Within vdW-DF3-opt1, trigonal TiNb$_2$S$_2$Se$_4$ (P3m1) is found to have a density of states within about 0.2 eV of the Fermi level of 0.827 states/eV per atom.
Within r2SCAN+rVV10, monoclinic Ge$_2$ZrF$_8$ (C2/m) (uniaxially strained by +1% along [010]) (remark: doubtful: differences from other cells or methods may come from unequal k-meshes, smearings or other settings) is found to have a mean electron effective mass of 1.82 m_e.
Within r2SCAN, monoclinic ordered NiZr$_{0.5}$Ti$_{0.5}$ (C2/m) (pressure: 2.5 GPa) is found to have a lattice constant a of 9.650 Å, a lattice constant b of 3.101 Å, a lattice constant c of 7.938 Å, a density of 7.170 g/cm³, a mean distance to the nearest neighbour of 2.522 Å and a shortest distance from Zr to its first shell of neighbours of 2.591 Å.
Within MACE-MPA-0+D3(BJ) (machine-learned potential), tetragonal CsK$_2$AsO$_4$ (I$\bar{4}$2m) is found to have a formation energy of -1.89 eV/atom.
Within TM, CoPtNi4Al8 (P2/m) is found to have a density of states within about 0.4 eV of the Fermi level of 0.289 states/eV per atom.
tetragonal Ti$_4$O$_5$ (I4/m) (uniaxially strained by +1% along [001]) was studied in r2SCAN, where its volume equals 10.1 Å³/atom.
monoclinic ordered W$_{0.2}$Mo$_{0.8}$ (C2/m) was studied in PBEsol, where its volume equals 15.4 Å³/atom.
Within r2SCAN+D3(BJ), rhombohedral ordered Zr$_{0.5}$Ti$_{0.5}$SeHBr (R3m) (-2.25% equibiaxial strain in (0001)) is found to have an energy relative to the unstrained cell of 12.23 meV/atom and a mean in-plane stress, positive in tension of -4.994 GPa.
Within r2SCAN, orthorhombic Cs$_3$AuGe$_4$ (Pmmn) (uniaxially strained by -1% along [010]) is found to have an energy relative to the unstrained cell of 0.350 meV/atom and a uniaxial stress, positive in tension of -0.222 GPa.
Within HSE06, rhombohedral TlVF$_6$ (R$\bar{3}$) is found to have a calculated band gap of 2.88 eV.
Within HSE06, orthorhombic Mg$_3$NiO$_4$ (Cmmm) is found to have a net magnetic moment of 0.00 μB/atom.
PbMg2Se2Te (Immm) was studied in mTASK, where its hole mass (harmonic mean over directions) equals 0.155 m_e.
trigonal Nb$_2$Re$_7$ (P$\bar{3}$m1) was studied in sX-LDA, where its density of states within about 0.2 eV of the Fermi level equals 0.722 states/eV per atom.
monoclinic P$_2$S$_3$ (P2$_1$/c) (fixed As$_2$S$_3$ cell) was studied in HSE06+D3(BJ), where its calculated band gap equals 3.03 eV.
MgFe2O4 (Fd-3m) was studied in PET-OMat-S (machine-learned potential) (remark: not the ground state), where its shear modulus (Hill average) equals 62.87 GPa, its Young's modulus (Hill average) equals 166.1 GPa, its elastic constant C11 equals 206.5 GPa, its elastic constant C12 equals 129.1 GPa, its elastic constant C44 equals 87.04 GPa and its Poisson's ratio (Hill average) equals 0.321. Measurements on MgFe2O4 (alloy, Fd-3m) find a shear modulus of 80.1 GPa (ultrasonics at 300 MPa).
trigonal ordered LiGaSe$_{1.75}$Te$_{0.25}$ (P3m1) was studied in LDA, where its density of states within about 0.4 eV of the Fermi level equals 0.362 states/eV per atom.